With DFT-LDA, we obtain for Al3GaN4 in P3m1 (+4.5% shear strain between [1-100] and [0001]) a calculated E_g of 3.11 eV. When Al0.75Ga0.25N (alloy, wurtzite, P63mc) is measured, the band gap is 5.25 eV (film, 300 K, deep-UV photoluminescence).

Calculations on Li2TaNbO6 in R-3 (+2% biaxial strain in the (10-10) plane, other dimensions held) with HSE06@PBE yield a calculated E_g of 4.56 eV.

With HSE06@PBE, we obtain for Ta3NbO10 in Pm (+4.5% shear strain between [100] and [001]) a calculated E_g of 3.99 eV.

With PBEsol0, we obtain for LaBiIn2O6 in P-3m1 (-2.4% biaxial strain in the (0001) plane) a calculated E_g of 2.98 eV.

Calculations on Mo3TaS8 in Imm2, no. 44 (uniaxial [001] strain of -1%) with GFN1-xTB (tight binding) yield a calculated E_g of 0.00 eV.

Calculations on HfSn2N4 in Pm (on the lattice of GeSn2N4) with HSE06 hybrid DFT yield a calculated E_g of 2.18 eV.

With rVV10, we obtain for VNbSi2 in Cmmm, no. 65 a calculated E_g of 0.00 eV.

Calculations on BaCaMg4P4 in P2/m with rSCAN yield a calculated E_g of 1.55 eV.

Calculations on SnGe2Se3 in C2/m, no. 12 (P = 3 GPa) with DFT (PBE) yield a calculated E_g of 0.00 eV.

Calculations on Nb6As5P in C2, no. 5 (+3% equibiaxial strain in (001), other strain components zero) with DFT (PBEsol) yield a calculated E_g of 0.00 eV.

With DFT (PBEsol), we obtain for SnSeN2S in I-4m2, no. 119 a calculated E_g of 0.00 eV.

Calculations on rock-salt SnTe in Fm-3m (at 1 GPa) with PW91 yield a calculated E_g of 0.00 eV. Experimentally, SnTe (NaCl type, Fm-3m) at ambient pressure has a band gap of 0.18 eV (300 K).